Simulation summary

[PET-OMAD, anharmonic (SCPH), static frequency at 300 K, on a structure that the potential relaxed and DFT didn't] Sc2BiSe in P63/mmc, temperature: 300: static-limit frequency of the softest q = 0 optical phonon at 300 K from SCPH with a machine-learned force field = 58 cm^-1
[HSE06 hybrid DFT] monoclinic Ge1 O5 Sn3 in P2₁: calculated smallest valence-to-conduction band separation at the same k-point = 2.64 eV, calculated band gap with SOC = 2.30 eV
[r2SCAN meta-GGA] cubic Hf3 Te1 in Pm3̄m: current spin polarization (I_maj − I_min)/(I_maj + I_min) = 0.00 %, min. plasma freq. over all directions = 4.66 eV, maximum directional plasma frequency ωp,max = 4.66 eV, ρ × λ = 11.2 10⁻¹⁶ Ω m², resistivity × electron MFP, best axis = 11.2 10⁻¹⁶ Ω m², resistivity × electron MFP, worst axis = 11.2 10⁻¹⁶ Ω m²
[DD-r2SCANH with spin-orbit coupling] rhombohedral Li2 O11 Ta4 in R3̄c: DD-r²SCANH Eg(min. direct) − Eg(fundamental) = 0.24 eV
[r2SCAN+rVV10] orthorhombic Ga2 Nd1 Ni1 in Cmmm: shear modulus = 57 GPa, elastic modulus = 145 GPa
[HSE06 hybrid DFT] trigonal Ba3 N4 O9 Si6 in P3: calculated smallest valence-to-conduction band separation at the same k-point = 6.33 eV
[Boltzmann equation in PET-MAD, on a structure that the potential relaxed and DFT didn't] orthorhombic zinc germanium nitride in Pna2₁, temperature: 300, grain: 20: κl,avg (grain size 20 nm, 300 K, MLIP-BTE) = 7.32 W/m·K
[r2SCAN meta-GGA] orthorhombic Cu4 Pt3 Zn1 in Pmmm: magnetic moment = 0.0 μB/atom
[r2SCAN meta-GGA] cubic Cr2 Ti1 in Fd3̄m, (2 1 1) surface plane, without spin polarization: surface energy per unit area = 3.3 J/m2
[at 0 K, r2SCAN+rVV10] Al4SiC4 in P63mc: max. clamped EO coefficient rij = 1.01 pm/V, largest product of refractive index cubed and clamped Pockels coefficient = 21.8 pm/V, clamped n³r/ε in the optimal direction (ε parallel to the applied field) = 1.35 pm/V
[r2SCAN+rVV10 with independent particles and HSE06's gap, at long wavelengths] monoclinic ordered Sb₂Se₁.₅S₁.₅ in P2₁/m: Δn(ω→0) in the IPA = 0.506, static refractive index in the independent-particle approximation = 3.54
[r2SCANh] triclinic sodium orthostannate in P1̄: average volume per atom = 15 Å^3/atom [lab value: volume = 15.05 Å³/atom (293 K, diffraction)]